Computed values

With PET-OMat-S (machine-learned potential), we obtain for W3MoCr2 in P4/mmm, #123 a VRH shear modulus G of 121.5 GPa, a VRH Young's modulus of 316.5 GPa, an elastic constant C11 of 463.6 GPa, an elastic constant C12 of 165.5 GPa, an elastic constant C13 of 170.2 GPa and an elastic constant C33 of 468.5 GPa. With SevenNet-0 (machine-learned potential), we obtain for La4Fe4Si5Ge3 in Cm, #8 a VRH shear modulus G of 31.15 GPa, a VRH Young's modulus of 84.05 GPa, a highest Γ-point phonon frequency of the simulation cell of 400.2 cm-1, a mixing enthalpy with respect to P21/m LaFeSi2 and P21/m LaFeGe2 of -13.22 meV per atom, a polycrystalline Poisson's ratio ν (Hill average) of 0.349 and a longitudinal sound speed in the polycrystalline material of 4.588 km/s. With MACE-MPA-0 (machine-learned potential), we obtain for Mg2Mo4NiRh5 in I4/mmm, #139 a VRH shear modulus G of 79.19 GPa, a VRH Young's modulus of 204.0 GPa, a highest Γ-point phonon frequency of the simulation cell of 346.1 cm-1, a mixing enthalpy with respect to P4/mmm MgMo2Rh3 and P4/mmm MgMo2Ni3 of 11.05 meV per atom, a polycrystalline Poisson's ratio ν (Hill average) of 0.288 and a longitudinal sound speed in the polycrystalline material of 5.324 km/s. Calculations on SrSbAsO6 in P312, #149 with PBEsol yield a VRH shear modulus G of 52.84 GPa, a VRH Young's modulus of 136.1 GPa, an elastic constant C11 of 246.4 GPa, an elastic constant C12 of 109.6 GPa and an elastic constant C13 of 53.51 GPa. Calculations on WMn2 in P6_3/mmc, #194 with PET-OMat-S (machine-learned potential) yield a VRH shear modulus G of 100.5 GPa, a VRH Young's modulus of 266.9 GPa, an elastic constant C11 of 396.5 GPa, an elastic constant C12 of 193.2 GPa, an elastic constant C13 of 185.5 GPa and an elastic constant C33 of 410.9 GPa. Calculations on Au8In2Ge in Immm, #71 with PET-MAD-S 1.6 (machine-learned potential) yield a VRH shear modulus G of 12.23 GPa, a VRH Young's modulus of 35.24 GPa, a polycrystalline Poisson's ratio ν (Hill average) of 0.441, a longitudinal sound speed in the polycrystalline material of 2.791 km/s, a transverse elastic wave velocity in the polycrystal of 0.908 km/s and an elastic-constant Debye temperature TD of 115.1 K. With PET-OMat-S (machine-learned potential), we obtain for Ba3MgZn5Sb6 in P31m, #157 a VRH shear modulus G of 16.91 GPa, a VRH Young's modulus of 44.31 GPa, a highest Γ-point phonon frequency of the simulation cell of 229.1 cm-1, a mixing enthalpy with respect to P-3m1 BaZn2Sb2 and P-3m1 BaMg2Sb2 of 2.615 meV per atom, a polycrystalline Poisson's ratio ν (Hill average) of 0.310 and a longitudinal sound speed in the polycrystalline material of 3.364 km/s. With PBEsol, we obtain for RhSnTe in P2_1/c, #14 a VRH shear modulus G of 57.65 GPa, a VRH Young's modulus of 146.8 GPa, a polycrystalline Poisson's ratio ν (Hill average) of 0.274, a longitudinal sound speed in the polycrystalline material of 4.589 km/s, a transverse elastic wave velocity in the polycrystal of 2.562 km/s and an elastic-constant Debye temperature TD of 303.0 K. With SevenNet-l3i5 (machine-learned potential), we obtain for Ta12RhAuSb2 in Pmm2, #25 a VRH shear modulus G of 47.50 GPa, a VRH Young's modulus of 131.9 GPa, a highest Γ-point phonon frequency of the simulation cell of 196.9 cm-1, a mixing enthalpy with respect to P-4m2 Ta6RhSb and P-4m2 Ta6AuSb of -1.201 meV per atom, a polycrystalline Poisson's ratio ν (Hill average) of 0.388 and a longitudinal sound speed in the polycrystalline material of 4.100 km/s. With PET-OMAD-S (machine-learned potential), we obtain for Ba2HfSe4 in I4/mmm, #139 a VRH shear modulus G of 24.43 GPa, a VRH Young's modulus of 63.23 GPa, an elastic constant C11 of 108.9 GPa, an elastic constant C12 of 20.01 GPa, an elastic constant C13 of 26.52 GPa and an elastic constant C33 of 96.96 GPa. Calculations on TaPt8 in I4/mmm, #139 with EAM (force field) yield a VRH shear modulus G of 45.72 GPa, a VRH Young's modulus of 129.2 GPa, an elastic constant C11 of 327.5 GPa, an elastic constant C12 of 189.9 GPa, an elastic constant C13 of 228.8 GPa and an elastic constant C33 of 274.2 GPa. With SevenNet-0 (machine-learned potential), we obtain for Sc5RuAl4 in P4/mmm, #123 a VRH shear modulus G of 21.73 GPa, a VRH Young's modulus of 60.05 GPa, an elastic constant C11 of 109.1 GPa, an elastic constant C12 of 81.47 GPa, an elastic constant C13 of 77.47 GPa and an elastic constant C33 of 85.47 GPa. Calculations on Zn2GaNO2 in Cmc2_1, #36 with SevenNet-0 (machine-learned potential) yield a VRH shear modulus G of 50.33 GPa, a VRH Young's modulus of 134.8 GPa, a polycrystalline Poisson's ratio ν (Hill average) of 0.339, a longitudinal sound speed in the polycrystalline material of 6.088 km/s, a transverse elastic wave velocity in the polycrystal of 3.005 km/s and an elastic-constant Debye temperature TD of 435.8 K. Calculations on ZrRuFeSn in F-43m, #216 with MACE-MPA-0 (machine-learned potential) yield a VRH shear modulus G of 86.17 GPa, a VRH Young's modulus of 222.8 GPa, an elastic constant C11 of 260.0 GPa, an elastic constant C12 of 138.8 GPa, an elastic constant C44 of 109.1 GPa and a polycrystalline Poisson's ratio ν (Hill average) of 0.293. Calculations on Lu2Si2O7 in C2/m with r2SCAN yield a VRH shear modulus G of 67.87 GPa, a VRH Young's modulus of 178.2 GPa, a polycrystalline Poisson's ratio ν (Hill average) of 0.313, a longitudinal sound speed in the polycrystalline material of 6.337 km/s, a transverse elastic wave velocity in the polycrystal of 3.308 km/s and an elastic-constant Debye temperature TD of 473.4 K. When it is measured, the Young's modulus is 198 GPa (beta (type C), ceramic, 300 K, nanoindentation). Calculations on Hf3AuGa3 in C2/m, #12 with PET-OMat-S (machine-learned potential) yield a VRH shear modulus G of 57.01 GPa, a VRH Young's modulus of 148.6 GPa, a polycrystalline Poisson's ratio ν (Hill average) of 0.303, a longitudinal sound speed in the polycrystalline material of 4.101 km/s, a transverse elastic wave velocity in the polycrystal of 2.181 km/s and an elastic-constant Debye temperature TD of 273.6 K. Calculations on Tl2ZrSe3 in P2_1/m, #11 with PBEsol yield a VRH shear modulus G of 18.74 GPa, a VRH Young's modulus of 47.19 GPa, a polycrystalline Poisson's ratio ν (Hill average) of 0.259, a longitudinal sound speed in the polycrystalline material of 2.769 km/s and a transverse elastic wave velocity in the polycrystal of 1.580 km/s. Calculations on SrCaMg6 in P4/mmm, #123 with PET-OMat-S (machine-learned potential) yield a VRH shear modulus G of 13.57 GPa, a VRH Young's modulus of 35.15 GPa, a highest Γ-point phonon frequency of the simulation cell of 217.4 cm-1, a polycrystalline Poisson's ratio ν (Hill average) of 0.295, a longitudinal sound speed in the polycrystalline material of 4.717 km/s and a transverse elastic wave velocity in the polycrystal of 2.542 km/s. Calculations on ZrPd5Ag2 in I4/mmm, #139 with EAM (force field) yield a VRH shear modulus G of 30.83 GPa, a VRH Young's modulus of 85.79 GPa, an elastic constant C11 of 150.7 GPa, an elastic constant C12 of 122.9 GPa, an elastic constant C13 of 121.6 GPa and an elastic constant C33 of 150.9 GPa. Calculations on V2HfMoO8 in Cmm2, #35 with PET-OMat-S (machine-learned potential) (remark: doubtful: it relaxed to a cell whose proportions differ from the given one's by over 8%) yield a VRH shear modulus G of 88.35 GPa, a VRH Young's modulus of 233.0 GPa, a polycrystalline Poisson's ratio ν (Hill average) of 0.318, a longitudinal sound speed in the polycrystalline material of 7.333 km/s, a transverse elastic wave velocity in the polycrystal of 3.786 km/s and an elastic-constant Debye temperature TD of 562.0 K. Calculations on Cs2Rb2HgBi2 in R-3m, #166 with PET-OMAD-S (machine-learned potential) yield a VRH shear modulus G of 4.05 GPa, a VRH Young's modulus of 10.60 GPa, an elastic constant C11 of 15.09 GPa, an elastic constant C12 of 4.70 GPa, an elastic constant C13 of 5.02 GPa and an elastic constant C33 of 25.13 GPa. Calculations on Mg3Y2 in P4/mmm, #123 with MEAM (force field) yield a VRH shear modulus G of 20.72 GPa, a VRH Young's modulus of 53.61 GPa, an elastic constant C11 of 59.68 GPa, an elastic constant C12 of 35.72 GPa, an elastic constant C13 of 35.07 GPa and an elastic constant C33 of 58.91 GPa. Calculations on CaCoNiSi2 in I-4m2, #119 with PET-OMat-S (machine-learned potential) yield a VRH shear modulus G of 58.82 GPa, a VRH Young's modulus of 148.5 GPa, an elastic constant C11 of 174.1 GPa, an elastic constant C12 of 45.07 GPa, an elastic constant C13 of 82.57 GPa and an elastic constant C33 of 177.4 GPa. Calculations on YAlO3 in Pnma with SevenNet-0 (machine-learned potential) yield a VRH shear modulus G of 98.62 GPa, a VRH Young's modulus of 251.4 GPa, a polycrystalline Poisson's ratio ν (Hill average) of 0.275, a longitudinal sound speed in the polycrystalline material of 7.820 km/s, a transverse elastic wave velocity in the polycrystal of 4.359 km/s and an elastic-constant Debye temperature TD of 660.1 K. Experimentally, it has a longitudinal speed of sound of 8.13 km/s (at room temperature, from the elastic moduli and density) and a transverse speed of sound of 4.57 km/s (perovskite structure, polycrystal).